C15H10Cl2O (P-1, triclinic), self-trapped hole polaron | r2SCAN+rVV10 (remark: no self-trapped carrier was found) | trapping energy E_trap 0.00 eV
La2Y3Ni2 (C2/m, monoclinic), (001)-oriented surface, terminated by Y over Ni | r2SCAN meta-GGA | workfunction 3.06 eV
Ca2Pt3O8 (R-3m, rhombohedral), Li_Ca center, in equilibrium with the host's decomposition products | r2SCAN with HSE06 band edges (remark: further charges may be stable) | formation energy (E_F = E_g/2) 0.75 eV
BaSi2O2N2 (Pbcn, orthorhombic), H_i center | HSE06 hybrid DFT | charge-state transition level (+/-) referenced to the VBM 3.54 eV | charge-state transition level (+/-) under the CBM 0.90 eV
bixbyite Y2O3, diffusion of Y-site Ge via Y vacancies, q=-2 | r2SCAN meta-GGA | three-dimensional migration energy 2.48 eV | highest transition-state energy among solute hops 2.19 eV
CdBe2Se3 (Fdd2, orthorhombic), Li_Be center, 8a site at (0, 0, 0.5) | r2SCAN with HSE06 band edges (remark: further charges may be stable) | charge-state transition level (0/-) referenced to the VBM 0.37 eV | charge-state transition level (0/-) under the CBM 2.97 eV
zinc blende Si0.5Ge0.5, nearest-neighbor V_Si–As_Si pair, ordered alloy phase | HSE06 hybrid DFT (remark: As_Si–v_Si(-1) can rearrange into a lower defect; another spin is within 0.1 eV) | net spin moment at charge -1 2 Bohr magnetons
weberite-type Ag2MgFeF7, (110)-oriented surface, terminated by half a plane of F over F and F, from the bulk band edges | HSE06 hybrid DFT | valence band maximum below the vacuum level 7.82 eV
Sr2Pt2Ge (Fdd2), (111) surface, ending in Sr over Ge | r2SCAN meta-GGA | workfunction 2.12 eV
Ti2Cu (I4/mmm), neutral Ti vacancy, Ti-rich | r2SCAN meta-GGA (remark: ends as Cu on Ti's site beside a vacancy of Cu) | energy of formation 2.27 eV
ordered Ga0.75Al0.25P (P-43m, cubic), V_Ga[0] center, μ_Ga at the Ga-rich limit | r2SCAN meta-GGA | energy of formation 4.94 eV
L10 NbIr, (100)-oriented surface, terminated by Ir over Nb | r2SCAN meta-GGA | workfunction 4.46 eV
K4Er3ScO8 (R-3m, rhombohedral), Cr_Sc center | r2SCAN with HSE06 band edges | zero-phonon line (ZPL) for electron capture at q = +1 3.76 eV | Franck-Condon shift d_FC for capture of an electron by a center of charge +1 1.14 eV | mean phonon energy E_ph for capture of an electron by the +1 charge state 63 meV | Huang–Rhys factor S (lower bound, electron capture, q = +1) 18.3 | classical CC-diagram barrier to nonradiative electron trapping by a defect of charge +1 1.50 eV | vertical emission energy for radiative electron capture by the +1 state 2.62 eV
chalcopyrite-type ZnGeP2, (110)-oriented surface, terminated by ZnGeP2 over ZnGeP2, from the bulk band edges | r2SCAN meta-GGA | valence band maximum below the vacuum level 5.42 eV
ZnSnF6 (R-3), interstitial H, in the growth that favours it most | r2SCAN with HSE06 band edges | formation energy (E_F = E_g/2) -0.03 eV
LaOS (Cmce), (311) surface, ending in O2S over La4S2, from the bulk band edges | r2SCAN meta-GGA | valence band maximum below the vacuum level 4.41 eV
Zn4Te3Se (P-43m), Te vacancy | HSE06 hybrid DFT | charge-state transition level (2+/0) referenced to the VBM 1.03 eV | charge-state transition level (2+/0) under the CBM 1.05 eV | charge-state transition level (0/2-) referenced to the VBM 1.67 eV | charge-state transition level (0/2-) under the CBM 0.42 eV
Mg4P6N12Se (I-43m, cubic), (211)-oriented surface, terminated by half a plane of N over 2 P, from the bulk band edges | r2SCAN meta-GGA | CBM depth below vacuum 1.84 eV
TiSe (Pnma, orthorhombic) | r2SCAN meta-GGA | average volume per atom 17.6 Å³ per atom [lab value: volume = 17.56 Å³/atom (diffraction)]
BaTi2O5 (C2), (100) surface, ending in O over TiO, from the bulk band edges | HSE06 hybrid DFT | CBM depth below vacuum 3.16 eV
TeO2 (Fdd2, orthorhombic), F_O center | HSE06 hybrid DFT (remark: further charges may be stable) | charge-state transition level (+/-) referenced to the VBM 2.86 eV | charge-state transition level (+/-) under the CBM 1.54 eV
Ge2ON2 (Cmc21), interstitial N | r2SCAN with HSE06 band edges (remark: further charges may be stable) | charge-state transition level (3+/+) referenced to the VBM 0.96 eV | charge-state transition level (3+/+) under the CBM 3.47 eV | charge-state transition level (+/0) referenced to the VBM 1.17 eV | charge-state transition level (+/0) under the CBM 3.26 eV | charge-state transition level (0/-) referenced to the VBM 3.77 eV | charge-state transition level (0/-) under the CBM 0.66 eV
GeSi2O6 (C2/c, monoclinic), small electron polaron | r2SCAN meta-GGA | trapping energy E_trap 0.81 eV | level position below the CBM 3.16 eV | lattice distortion energy 2.35 eV | barrier height for site-to-site hopping 0.81 eV
NaBS2 (R-3c, rhombohedral), self-trapped hole polaron | r2SCAN meta-GGA | trapping energy E_trap 0.07 eV | height of the level above the top of the valence band 0.62 eV | lattice distortion energy 0.55 eV
Y3Ni2Ge3 (Cmcm), (001) surface, ending in YGe over Y | r2SCAN meta-GGA | workfunction 3.29 eV
KErO2 (R-3m, rhombohedral), V_Er center | r2SCAN with HSE06 band edges (remark: 4f levels left out) | charge-state transition level (2-/3-) referenced to the VBM 2.27 eV | charge-state transition level (2-/3-) under the CBM 3.37 eV
2H-WS2, Co_i center | r2SCAN+rVV10 with HSE06 band edges | unpaired electron number in the q = +1 state 2 | unpaired electron number in the q = 0 state 1 | unpaired electron number in the q = -1 state 0.00
Ag2SnSe3 (Imm2) | r2SCAN+rVV10 | average volume per atom 27.3 Å³ per atom
BaHo2PdO5 (P4/mbm, tetragonal), (101)-oriented surface, terminated by Ho over O, from the bulk band edges | HSE06 hybrid DFT (remark: 4f levels left out) | CBM depth below vacuum 1.02 eV
Sr3AlAs3 (Cmce, orthorhombic), pair of Al_Sr and Sr_Al antisite defects, charge: 0 | r2SCAN+rVV10 | swap energy ΔE_swap for two nearby atoms 3.39 eV
Ba3YRu2O9 (P63/mmc), (10-10) surface, ending in half a plane of Ba2Y2 over O, from the bulk band edges | HSE06 hybrid DFT | valence band maximum below the vacuum level 2.76 eV
SO3 (P21/c, monoclinic), (001)-oriented surface, terminated by O over O and SO | r2SCAN+rVV10 | γ_surf 0.12 J m-2